Computed values

vdW-DF gives face-centered cubic palladium a direction-averaged Drude plasma frequency of 6.507 eV and an orientation-averaged ρλ product of 4.802 10⁻¹⁶ Ω m². When it is measured, the plasma energy is 5.46 eV (Drude fit by eye to infrared optical constants).